Computed values

We ran r2SCAN on D022 TaPd3 [I4/mmm] (at 10 GPa) and found that its DOS near E_F (about ±0.2 eV) is 0.326 states/eV per atom and its average band velocity magnitude at E_F is 5.722 10⁵ m/s.
When Ti2GaC MAX phase (uniaxially strained by -1.2% along [0001]) is calculated with MS-PBEl, the mean atomic volume is 13.6 Å³/atom.
When NiFe [P4_2/mmc, tetragonal] (initial space group P42/mmc) is calculated with MS-B86bl (remark: doubtful: it includes the strain energy of another functional's geometry), the E_form is -0.08 eV per atom.
When GdCoGe3 [I4mm, tetragonal] is calculated with PBEsol, the DOS near E_F (about ±0.2 eV) is 0.388 states/eV per atom, the electron spin polarization in an energy window around E_F is -15.62 %, the isotropic shear modulus μ (Hill approximation) is 55.26 GPa, the Young's modulus (Voigt–Reuss–Hill average) is 142.0 GPa, the elastic stiffness constant C11 is 192.8 GPa and the elastic stiffness constant C12 is 65.24 GPa.
When K2AlGaSe4 [C2, monoclinic] (C2 ordering, 33% unlike pairs) is calculated with HSE06, the ΔE relative to the C2 ordered structure (100% unlike pairs) is -0.948 meV atom⁻¹.
We ran r2SCAN+D3(BJ) on AlGaPbBr6 [R3] (+0.5% uniaxial strain along [11-20]) and found that its unit-cell edge length a is 6.843 angstrom, its unit-cell edge length c is 22.25 angstrom, its density is 4.309 g/cm3, its average distance from each atom to its closest neighbor is 2.448 angstrom, its shortest Al–X distance (X in the first shell) is 2.324 angstrom and its d_max from Al to its first coordination shell is 2.435 angstrom.
We ran PBEsol on Ge3Si2C [P3m1, trigonal] (uniaxially strained by -3% along [0001]) and found that its DOS near E_F (about ±0.4 eV) is 0.149 states/eV per atom, its E(ε) − E(0) is 11.63 meV atom⁻¹ and its σ_uniaxial (tensile > 0) is -6.805 GPa.
When MgCu2SiS2Se2 [C2, monoclinic] is calculated with r2SCAN, the lowest optical phonon frequency at Γ (imaginary shown as negative) is 73.32 cm⁻¹.
We ran r2SCAN on RbTiPO5 [Pna2_1, orthorhombic] (at 10 GPa) and found that its hole effective mass (harmonic mean over directions) is 1.732 m₀.
When Mg4SiGe3P2As6 [P1] is calculated with PBEsol, the mean atomic volume is 23.6 Å³/atom.
We ran LDA on PtPd7 [Cmmm, orthorhombic] (uniaxially strained by +3% along [001]) and found that its calculated energy gap is 0.00 eV.
We ran SevenNet-l3i5 (machine-learned potential) on Cu6ZnO8 [Fm-3m] and found that its mean atomic volume is 12.6 Å³/atom.
We ran HSE06+D3 on beta-GaS (at 4 GPa) and found that its mean atomic volume is 19.8 Å³/atom. Experimentally, GaS (P63/mmc) at ambient pressure has a volume of 21.57 Å³/atom (diffraction).
When CuMoSe4 [P1] (P1 order with 67% unlike pairs) is calculated with optPBE-vdW (remark: doubtful: a label or description may not fit the structure that was computed), the DOS near E_F (about ±0.4 eV) is 0.560 states/eV per atom.
When Mn4VFeGe2N2 [I422] is calculated with PBEsol (remark: doubtful), the DOS near E_F (about ±0.2 eV) is 0.889 states/eV per atom, the electron spin polarization in an energy window around E_F is -26.98 % and the highest spin magnetic moment among all atomic sites is 1.188 μ_B.
We ran PET-MAD-S 1.6 (machine-learned potential) on BaAg2AlS4 [I-42m, tetragonal] and found that its elastic stiffness constant C44 is 19.57 GPa, its Poisson's ratio from the Hill-averaged bulk and shear moduli is 0.323, its longitudinal wave speed c_L in a polycrystal is 4.375 km/s, its polycrystalline transverse sound velocity is 2.238 km/s and its Debye temperature from elastic constants is 262.8 K.